First-principles data

According to HSE06, on the structure from r2SCAN, of the electrons alone, at long wavelengths, YZr5O12 [P1] has a birefringence of 0.266 and a refractive index (RI) of 2.228.
At the HSE06, on the structure from r2SCAN+U, of the electrons alone, at long wavelengths level, Nb2CoMg2O8 [C2/c] shows a birefringence of 0.079 and a refractive index (RI) of 2.035.
At the HSE06, of the electrons alone, at long wavelengths level, tetragonal VLaO4 shows a birefringence of 0.199 and a refractive index (RI) of 1.918.
According to HSE06, on the structure from r2SCAN+U, of the electrons alone, at long wavelengths, CuAs2O6 [C2/m] has a birefringence of 0.152 and a refractive index (RI) of 1.980.
According to r2SCANh, of the electrons alone, at long wavelengths, ilmenite KSbO3 has a birefringence of 0.150 and a refractive index (RI) of 1.709.
At the HSE06, on the structure from r2SCAN+U, of the electrons alone, at long wavelengths level, Cu4Mg2V6O21 [P1] shows a birefringence of 0.124 and a refractive index (RI) of 1.946.
According to HSEsol, of the electrons alone, at long wavelengths, SnMoO4 [I41md] has a birefringence of 0.250 and a refractive index (RI) of 2.629.
At the r2SCAN0, of the electrons alone, at long wavelengths level, Nd4Sr3O9 [Cc] shows a birefringence of 0.029 and a refractive index (RI) of 1.950.
At the r2SCAN, of the electrons alone, at long wavelengths level, cadmium thiogallate (Ga2CdS4) shows a birefringence of 0.006 and a refractive index (RI) of 2.315. In the lab, it shows a refractive index of 2.3 (in the basal plane).
According to r2SCANh, of the electrons alone, at long wavelengths, dolomite-type MgSnB2O6 has a birefringence of 0.113 and a refractive index (RI) of 1.756.
According to r2SCANh, of the electrons alone, at long wavelengths, scheelite-type LaAsO4 has a birefringence of 0.016 and a refractive index (RI) of 1.890.
At the r2SCANh, of the electrons alone, at long wavelengths level, Ti3Ba4O10 [Fmm2] shows a birefringence of 0.057 and a refractive index (RI) of 2.169.
At the HSE06, on the structure from r2SCAN, of the electrons alone, at long wavelengths level, GdGaO3 [Pnma] shows a birefringence of 0.027 and a refractive index (RI) of 2.043.
According to HSEsol, of the electrons alone, at long wavelengths, CuNa2As [Cmcm] has a birefringence of 0.686 and a refractive index (RI) of 2.844.
According to HSEsol, of the electrons alone, at long wavelengths, Cd3ZnSe4 [P-43m] has a birefringence of 0.000 and a refractive index (RI) of 2.505.
At the r2SCANh, of the electrons alone, at long wavelengths level, TiMg3BaN4 [Cm] shows a birefringence of 0.070 and a refractive index (RI) of 2.358.
According to HSE06, of the electrons alone, at long wavelengths, ReLa2O5 [I4/m] has a birefringence of 0.059 and a refractive index (RI) of 2.130.
At the HSEsol, of the electrons alone, at long wavelengths level, Cs2Te3 [Cmc21] shows a birefringence of 0.965 and a refractive index (RI) of 2.564.
At the r2SCANh, of the electrons alone, at long wavelengths level, MgCu2SiSe2S2 [C2] shows a birefringence of 0.048 and a refractive index (RI) of 2.458.
According to r2SCANh, of the electrons alone, at long wavelengths, ordered InAs0.25P0.75 [Amm2] has a birefringence of 0.006 and a refractive index (RI) of 3.102.
According to r2SCAN, of the electrons alone, at long wavelengths, Cd2Si2AsP3 [C2] has a birefringence of 0.049 and a refractive index (RI) of 3.164.
According to HSE06, of the electrons alone, at long wavelengths, Ca2Nb2O7 [Fd-3m] has a birefringence of 0.000 and a refractive index (RI) of 2.152. When Ca2Nb2O7 (P21) is measured, the refractive index is 1.97 (single crystal, least principal value).
According to r2SCANh, of the electrons alone, at long wavelengths, AgTeO3 [P21/m] has a birefringence of 0.120 and a refractive index (RI) of 2.146.
At the HSE06, on the structure from r2SCAN+U, of the electrons alone, at long wavelengths level, Fe3Na5Sb2O10 [P1] shows a birefringence of 0.134 and a refractive index (RI) of 1.917.
At the r2SCANh, of the electrons alone, at long wavelengths level, Zn2BaO3 [Immm] shows a birefringence of 0.004 and a refractive index (RI) of 2.032.
At the HSE06, of the electrons alone, at long wavelengths level, In2S3 [Imm2] shows a birefringence of 0.072 and a refractive index (RI) of 2.246. When In2S3 (γ, P-3m1) is measured, the refractive index is 2.84 (300 K, Sb-doped).
At the HSEsol, of the electrons alone, at long wavelengths level, chalcopyrite SnBeAs2 shows a birefringence of 0.097 and a refractive index (RI) of 3.300.
At the HSE06, on the structure from r2SCAN, of the electrons alone, at long wavelengths level, ScCr(BO3)2 [R-3] shows a birefringence of 0.093 and a refractive index (RI) of 1.923.
According to HSE06, of the electrons alone, at long wavelengths, CdMg2O3 [P-3m1] has a birefringence of 0.013 and a refractive index (RI) of 1.906.
At the r2SCAN, of the electrons alone, at long wavelengths level, alpha-Al2O3 shows a birefringence of 0.009 and a refractive index (RI) of 1.748. In experiments on Al2O3 (R-3c), the size of the birefringence is 0.008 (sapphire, single crystal, at 1053 nm) and the refractive index is 1.77 (sapphire, visible).
At the HSE06, on the structure from r2SCAN, of the electrons alone, at long wavelengths level, CuZnW2O8 [P1] shows a birefringence of 0.206 and a refractive index (RI) of 2.169.
At the HSE06, of the electrons alone, at long wavelengths level, BaLi2GeS4 [I-42m] shows a birefringence of 0.010 and a refractive index (RI) of 2.092.